Simulation summary

Q: What does r²SCANh give for cubic ZrO2 in Fm-3m, No. 225 (remark: without LO-TO splitting)?
A: The highest Γ-point phonon frequency is 583 1/cm.
Experiment gives ZrO2 (monoclinic, P21/c) a highest zone-centre phonon of 753 cm⁻¹ (powder, Raman spectroscopy).

Q: What does revPBE+D3 give for α-Mg (remark: without LO-TO splitting)?
A: The highest Γ-point phonon frequency is 290 1/cm.
As measured, it has a highest zone-centre phonon of 7.23 THz, or 241 cm⁻¹ (hcp, 290 K, Γ3+ mode, from force-constant fit to measured phonon data).

Task: estimate the revTPSS result for NiWO4 in P2/c, No. 13 (remark: without LO-TO splitting).
Answer: highest Γ-point phonon frequency 841 1/cm
In experiments on it, the highest zone-centre phonon is 890 cm⁻¹ (wolframite, monoclinic P2/c, powder, Raman spectroscopy).

Q: What does HSE06+D3 give for gray tin (Sn) (remark: without LO-TO splitting)?
A: The highest Γ-point phonon frequency is 204 1/cm.
In experiments on Sn (diamond cubic (alpha-Sn), Fd-3m), the highest zone-centre phonon is 198 cm⁻¹ (film, 300 K, Raman spectroscopy).

Q: What does RPBE give for B1 KF (remark: without LO-TO splitting)?
A: The highest Γ-point phonon frequency is 138 1/cm.
When it is measured, the highest zone-centre phonon is 185.8 cm⁻¹.

Q: What does PBEsol give for Ba3V2O8 in R-3m (remark: without LO-TO splitting)?
A: The highest Γ-point phonon frequency is 860 1/cm.

Task: estimate the PBE0 result for ZnSe (remark: without LO-TO splitting).
Answer: highest Γ-point phonon frequency 203 1/cm
Measurements on it find a highest zone-centre phonon of 205 cm⁻¹ (zinc blende, powder, 300 K, Raman scattering).

Task: estimate the r²SCAN+U, harmonic result for YBCO (Ba2YCu3O7) (remark: without LO-TO splitting).
Answer: highest Γ-point phonon frequency 585 1/cm

Task: estimate the LAK result for zinc blende AlP (remark: without LO-TO splitting).
Answer: highest Γ-point phonon frequency 446 1/cm
In experiments on AlP (F-43m), the zone-centre TO phonon is 54.5 meV (zincblende).

Q: What does LAK give for NaCl-type CaSe (remark: without LO-TO splitting)?
A: The highest Γ-point phonon frequency is 176 1/cm.
In the lab, CaSe (Fm-3m) shows a highest zone-centre phonon of 168 cm⁻¹ (single crystal, infrared reflection).

Task: estimate the PET-MAD, harmonic, on a structure that the potential relaxed and DFT didn't result for kyawthuite (BiSbO4) in C2/c (remark: without LO-TO splitting).
Answer: highest Γ-point phonon frequency 762 1/cm
As measured, it has a highest zone-centre phonon of 783 cm⁻¹ (powder, Raman).

Q: What does revPBE give for B1 LiH (remark: without LO-TO splitting)?
A: The highest Γ-point phonon frequency is 554 1/cm.
In experiments on LiH (Fm-3m), the highest zone-centre phonon is 592 cm⁻¹ (zone-centre TO phonon).

Q: What does PBEsol give for GaN (remark: without LO-TO splitting)?
A: The highest Γ-point phonon frequency is 678 1/cm.
In experiments on it, the highest zone-centre phonon is 692 cm⁻¹ (300 K, inelastic x-ray scattering).

Q: What does PBE0 give for pyrochlore Nd2Zr2O7 (remark: without LO-TO splitting)?
A: The highest Γ-point phonon frequency is 763 1/cm.

Task: estimate the r²SCAN+rVV10 result for K3GdF6 in P21/c (remark: without LO-TO splitting).
Answer: highest Γ-point phonon frequency 465 1/cm

Q: What does LDA give for calomel (HgCl) (remark: without LO-TO splitting)?
A: The highest Γ-point phonon frequency is 269 1/cm.
Experimentally, it has a highest zone-centre phonon of 275 cm⁻¹ (Raman scattering).

Q: What does rev-vdW-DF2 give for HoPO4 in I4_1/amd, No. 141 (remark: without LO-TO splitting)?
A: The highest Γ-point phonon frequency is 1028 1/cm.
Measurements on HoPO4 (I41/amd) find a highest zone-centre phonon of 1057 cm⁻¹ (Raman).

Task: estimate the LAK result for HT-LiCoO2 (remark: without LO-TO splitting).
Answer: highest Γ-point phonon frequency 600 1/cm
Experiment gives it a highest zone-centre phonon of 595 cm⁻¹ (rhombohedral layered, Raman spectroscopy).

Task: estimate the LAK result for rock salt PbSe in Fm-3m, No. 225 (remark: negative for an imaginary frequency, so the structure is unstable in this method; without LO-TO splitting).
Answer: highest Γ-point phonon frequency -50 1/cm
When PbSe (Fm-3m) is measured, the zone-centre TO phonon is 44 cm⁻¹ (300 K).

Q: What does HSE06+D3 give for T′-Nd2CuO4 (remark: without LO-TO splitting)?
A: The highest Γ-point phonon frequency is 536 1/cm.
In the lab, it shows a highest zone-centre phonon of 511 cm⁻¹ (tetragonal T' structure, single crystal, infrared reflectivity).

Q: What does optB88-vdW give for TlCl in Pm-3m, No. 221 (remark: without LO-TO splitting)?
A: The highest Γ-point phonon frequency is 56 1/cm.
Experimentally, TlCl (Pm-3m) has a zone-centre TO phonon of 63 cm⁻¹ (infrared reflectivity oscillator fit).

Q: What does r²SCAN+D3 give for zinc-blende HgSe in F-43m (remark: without LO-TO splitting)?
A: The highest Γ-point phonon frequency is 121 1/cm.
When it is measured, the highest zone-centre phonon is 133 cm⁻¹ (90 K, Raman scattering).

Task: estimate the PET-OMAD, harmonic, on a structure that the potential relaxed and DFT didn't result for ZnTe in F-43m (remark: without LO-TO splitting).
Answer: highest Γ-point phonon frequency 184 1/cm
In the lab, it shows a highest zone-centre phonon of 177 cm⁻¹ (zinc blende, single crystal, 300 K, off-resonance Raman).

Task: estimate the rVV10 result for perovskite NdGaO3 (remark: without LO-TO splitting).
Answer: highest Γ-point phonon frequency 624 1/cm

Q: What does rVV10 give for AlTi4N3 in P63/mmc (remark: without LO-TO splitting)?
A: The highest Γ-point phonon frequency is 587 1/cm.
When it is measured, the highest zone-centre phonon is 592 cm⁻¹ (300 K, Raman scattering).

Task: estimate the revPBE+D3 result for ilmenite CoTiO3 (remark: D3 may have made this false; without LO-TO splitting).
Answer: highest Γ-point phonon frequency 648 1/cm
In experiments on it, the highest zone-centre phonon is 693 cm⁻¹ (ilmenite, single crystal, 300 K, polarized Raman scattering).

Q: What does r²SCAN+D3 give for zinc-blende GaAs in F-43m (remark: without LO-TO splitting)?
A: The highest Γ-point phonon frequency is 270 1/cm.
Experimentally, it has a highest zone-centre phonon of 269 cm⁻¹ (far-infrared ellipsometry).

Task: estimate the HSEsol result for Ta2AlC MAX phase in P6_3/mmc, No. 194 (remark: without LO-TO splitting).
Answer: highest Γ-point phonon frequency 705 1/cm

Task: estimate the BLYP result for covellite CuS in P6_3/mmc, No. 194 (remark: without LO-TO splitting).
Answer: highest Γ-point phonon frequency 390 1/cm
Measurements on CuS (hexagonal covellite, P63/mmc) find a highest zone-centre phonon of 471 cm⁻¹ (film, Raman spectroscopy).

Q: What does RPBE give for wakefieldite (YVO4) (remark: without LO-TO splitting)?
A: The highest Γ-point phonon frequency is 857 1/cm.
In experiments on YVO4 (I41/amd), the highest zone-centre phonon is 891 cm⁻¹ (powder, FT-Raman).

Task: estimate the PBE result for chalcopyrite AgGaS2 in I-42d, No. 122 (remark: without LO-TO splitting).
Answer: highest Γ-point phonon frequency 334 1/cm
Experiment gives it a highest zone-centre phonon of 368 cm⁻¹ (a transverse E mode).

Q: What does SCAN give for WOCl4 in I4 (remark: without LO-TO splitting)?
A: The highest Γ-point phonon frequency is 864 1/cm.